Computed values

C34H31NO2 (P1)
functional: r²SCAN+rVV10
mean electron effective mass: 8.90 m_e

MgZrSb2 (P-3m1)
functional: r²SCAN+rVV10
volume: 25.3 Å³/atom

copper diselenite (P21/c)
functional: r²SCAN+U
volume: 14.0 Å³/atom
measured: CuSe2O5 (C2/c): volume = 13.97 Å³/atom (292 K, diffraction)

Hf4NSe5 (C2/m)
functional: r2SCAN
nearest neighbours (Hf–N): 2.24 Å
nearest neighbours (Hf–Se): 2.61 Å

VIrAl2 (P4/mmm)
functional: r2SCAN
interband ε2 (0.5 eV): 11
interband ε2 (0.75 eV): 20
interband ε2 (1 eV): 21
interband ε2 (1.25 eV): 22
interband ε2 (1.5 eV): 24
interband ε2 (2 eV): 32

C10H7BF2N2O2 (P-1)
functional: r²SCAN+rVV10
shear modulus: 5.1 GPa
Young's modulus: 13.5 GPa
Poisson ratio: 0.33
density: 1.68 g/cm³
hydrostatic bulk modulus: 11.7 GPa
universal anisotropy index: 5.9

CaAgSn3 (Cm)
functional: r2SCAN
mean Bader basin volume (Ca): 16.9 Å³
mean Bader basin volume (Ag): 25.6 Å³
mean Bader basin volume (Sn): 31.5 Å³

K2TiSnO4 (Pmmn)
functional: r2SCAN
hole mass (along b): 0.98 m_e
hole mass (along c): 1.6 m_e
hole mass (along a): 5.5 m_e